HSE06 predicts that HfZr2TaN4 (space group P3m1, no. 156) has a calculated energy gap of 0.0 eV.
MACE-MPA-0 (machine-learned potential) gives CaBi2SnO6 (space group R3, no. 146) a mean atomic volume of 15 Å3/atom.
r2SCAN predicts that Ba2MgAl2As4 (space group C2/m) has a transverse acoustic velocity vT in polycrystalline form of 2.442 km/s and a θD^el of 273.8 K.
LAK gives ScInAl2O6 (space group P-3m1, no. 164) (P = 12 GPa) a calculated energy gap of 4.4 eV.
PBEsol gives Ba3Lu2Se6 (space group I4/mmm, no. 139) a heat of formation of -1.9 eV/atom.
HSE12s gives Mo3Cu (space group P2/m) (on the lattice of Mo3Ag) a frequency of the lowest Γ-point optical mode (negative values denote imaginary frequencies) of 67.90 cm^-1.
HISS gives ZrRhAl5 (space group P4/mmm, no. 123) a density of states N(E) averaged over approximately EF ± 0.2 eV of 0.235 states/eV per atom.
r2SCAN gives Ga2O3 (space group Ia-3, no. 206) (P = 4.5 GPa) a mean atomic volume of 10 Å3/atom. When Ga2O3 (C2/m) at ambient pressure is measured, the volume is 10.44 Å³/atom (273 K, diffraction).
HSE06 predicts that CsPH2 (space group Imm2) has a calculated smallest valence-to-conduction band gap at the same k-point of 2.893 eV.
PBEsol gives CsLiSeO4 (space group F-43m, no. 216) a calculated energy gap of 4.1 eV.
r2SCAN50 predicts that RbTaSCl4 (space group C2, no. 5) (under biaxial strain of -2% in the (010) plane) has a calculated energy gap of 6.2 eV.
MACE-MPA-0 (machine-learned potential) predicts that In3GaAlAs5 (space group Cm) has a B0 of 58 GPa.